According to HSEsol, CdPb4S5 in I4/mmm (on the lattice of CdPb4Se5) has a mean electron mass of 0.28 electron masses.

According to LDA, In2Ga2AsSb3 in R-3m (-0.75% uniaxial strain along [0001]) (remark: doubtful) has a density of states within about 0.2 eV of the Fermi level of 0.589 states/eV per atom.

At the optB88-vdW level, PdIn5 in P4/mmm, no. 123 (+1.5% uniaxial strain along [110]) shows a computed band gap of 0.00 eV.

According to HSE06, BaAuSn3 in I4mm, no. 107 has a computed band gap of 0.00 eV.

According to r2SCAN+D3(BJ)-ATM, C8H8OS2 in P-1, no. 2 (+1.5% biaxial strain in the (001) plane) has a hole mass (harmonic mean over directions) of 4.481 m_e, an energy relative to the unstrained cell of 0.270 meV/atom and a mean in-plane stress, positive in tension of 0.330 GPa.

According to PET-MAD-S 1.6 (machine-learned potential), Ir4CuAuZn6 in C2/m, no. 12 (Immm order) has a volume of 13.6 Å³ per atom.

At the LDA level, IrCo3 in P-6m2, no. 187 (remark: not the ground state) shows a net moment of 1.13 μB per atom.

At the HSE06 level, SrHOF in P63mc (+4.5% shear strain between [1-100] and [11-20]) (remark: doubtful: two programs disagree under PBEsol) shows a hole mass (harmonic mean over directions) of 7.591 m_e.

At the evGW0@r2SCAN level, Sr3MoO6 in C2/m (-2.25% uniaxial strain along [010], other dimensions held) shows a computed band gap of 4.24 eV.

According to PBEsol, Li2AuSb in F-43m has a lattice constant a of 6.508 Å, a density of 8.015 g/cm³, a mean distance to the nearest neighbour of 2.818 Å, a shortest distance from Au to its first shell of neighbours of 2.818 Å and a longest distance from Au to its first shell of neighbours of 2.818 Å. Measurements on Li2AuSb (F-43m) find a = 6.442 Å (fcc, 16 atoms per cell, X-ray diffraction).

At the EAM (force field) level, Co4NiPd3 in R-3m, no. 166 shows a bulk modulus of 175 GPa.

According to r2SCAN, MgHgTe2 in Pmn21, no. 31 (+0.75% uniaxial strain along [010]) has a mean electron mass of 0.11 electron masses.

At the r2SCAN level, Hf4ZrRh in P4/mmm, no. 123 (-0.5% uniaxial strain along [001]) shows a reflectance at 589 nm of 50.23 %, a refractive index at 589 nm of 3.050, an extinction coefficient at 589 nm of 2.847, a refractive index at 193 nm of 1.483 and an extinction coefficient at 193 nm of 2.162.

At the PBEsol level, RuTiTaO6 in P42nm, no. 102 (-1% biaxial strain in the (001) plane) shows a net moment of 0.11 μB per atom.

According to PBEsol, MgCd2ZnTe4 in P-42m, no. 111 has an elastic Debye temperature of 178.5 K.

According to PBEsol, Ta2WCo9 in R3m, no. 160 (+1.5% biaxial strain in the (10-10) plane) has a volume of 11.6 Å³ per atom.

According to PBEsol, Mg2FeH6 in Fm-3m (+4.5% shear strain between [110] and [001]) has a lowest optical phonon at the zone centre (negative if imaginary) of 198.4 cm⁻¹.

At the PBEsol level, MnPt6Ni in P4/mmm, no. 123 (remark: without LO-TO splitting) shows a top optical phonon of 219 cm⁻¹.

At the r2SCAN level, LaTi2BiO6 in I4mm shows a spin polarisation near the Fermi level of 57.34 % and a largest spin moment on one atom of 0.493 μB.

At the LDA level, Ag in Im-3m, no. 229 shows a volume of 16.3 Å³ per atom. As measured, Ag (Fm-3m) has a volume of 17.05 Å³/atom (293 K, diffraction).

According to PBEsol, GaSbO4 in C2/m (+2.25% shear strain between [010] and [001]) (remark: doubtful) has a hole mass (harmonic mean over directions) of 6.854 m_e.

According to PBEsol, Ca2Au3Ga in R-3m, no. 166 (remark: without LO-TO splitting) has a top optical phonon of 209 cm⁻¹.

According to TM, body-centered tetragonal In (+2% uniaxial strain along [001]) (remark: doubtful: the k-mesh, or the interpolation on it, may be too coarse) has an energy relative to the unstrained cell of 2.069 meV/atom and a uniaxial stress, positive in tension of 1.262 GPa.

At the LDA level, Sb8SeS5Te6 in Pm, no. 6 (remark: doubtful: it includes the strain energy of another functional's geometry) shows an energy of formation of -0.22 eV per atom.